DFT results

Pb2SSe [Pmn21] by LDA → formation energy per atom -0.6 eV/atom
Zr2HfTaGe4 [Pmmm], 2 + 2 superlattice by PBE → formation energy per atom -0.4 eV/atom
SnPbSSe [R3m, rhombohedral] by PET-OMat-S (machine-learned potential) → formation energy per atom -0.5 eV/atom
ordered Y3Al0.5Ga0.5C [R-3m, rhombohedral], 2 + 2 superlattice by SevenNet-l3i5 (machine-learned potential) → formation energy per atom -0.5 eV/atom
ordered Cs0.5Rb0.5O [Pmmn, orthorhombic], 1 + 1 superlattice by PBE (remark: doubtful: it includes the strain energy of another functional's geometry) → formation energy per atom -0.9 eV/atom
ReTiS2Te2 [P3m1, trigonal] by r2SCAN+rVV10 (remark: doubtful: it includes the strain energy of another functional's geometry) → formation energy per atom -0.6 eV/atom
ScBiO3 [R3c, rhombohedral] by SevenNet-0 (machine-learned potential) → formation energy per atom -2.4 eV/atom
Pt2CoFeB4 [Pm, monoclinic] by vdW-DF-cx (remark: doubtful: it includes the strain energy of another functional's geometry) → formation energy per atom -0.2 eV/atom
L10 PtFe [P4/mmm] by PBE → formation energy per atom -0.2 eV/atom [expt.: formation enthalpy = -45.9 kJ/mol, or -0.238 eV per atom (give or take 0.02)]
VAlSe2S2 [Pm, monoclinic], 1 + 1 superlattice by LDA (remark: doubtful: it includes the strain energy of another functional's geometry) → formation energy per atom -0.8 eV/atom
PbCdCs2Br3Cl3 [R-3m, rhombohedral], 2 + 2 superlattice by PBE (remark: doubtful: it includes the strain energy of another functional's geometry) → formation energy per atom -1.6 eV/atom
Ta2CuLiO6 [R-3, rhombohedral], 2 + 2 superlattice by SevenNet-0+D3(BJ) (machine-learned potential) → formation energy per atom -2.4 eV/atom
MoNbSe4 [P-6m2, hexagonal] by LDA (remark: doubtful: it includes the strain energy of another functional's geometry) → formation energy per atom -0.8 eV/atom
ordered ZnS0.5Te0.25Se0.25 [I-42m, tetragonal] by PBEsol → formation energy per atom -0.6 eV/atom
hexagonal InGaO3 [P6_3/mmc, hexagonal] by SevenNet-l3i5+D3(BJ) (machine-learned potential) → formation energy per atom -1.8 eV/atom
ZrSSe, sheet by PET-MAD-S 1.6+D3(BJ) (machine-learned potential) → formation energy per atom -1.6 eV/atom
TaNb3C2N2 [Pmm2], 2 + 2 superlattice by MACE-MPA-0 (machine-learned potential) → formation energy per atom -0.8 eV/atom
ordered GaSb0.25P0.25As0.5 [Pc, monoclinic], 2 + 2 superlattice by PET-OMat-S (machine-learned potential) → formation energy per atom -0.3 eV/atom
ordered In0.5Ga0.5Te, two-dimensional crystal by MS2 (remark: doubtful: it includes the strain energy of another functional's geometry) → formation energy per atom -0.3 eV/atom
AlInScN3 [P3m1, trigonal] by SevenNet-0 (machine-learned potential) → formation energy per atom -0.9 eV/atom
Tl2Sr [P6_3/mmc, hexagonal] by LAK (remark: doubtful: it includes the strain energy of another functional's geometry) → formation energy per atom -0.2 eV/atom
AuAgCs2O2 [C2/m, monoclinic], 1 + 1 superlattice by r²SCAN → formation energy per atom -0.9 eV/atom
Sc4AlGaN6 [Pmmm], 1 + 1 superlattice by PBEsol (remark: doubtful: it includes the strain energy of another functional's geometry) → formation energy per atom -1.6 eV/atom
Sc2AlGaN4 [P3m1], 2 + 2 superlattice by PBEsol → formation energy per atom -1.3 eV/atom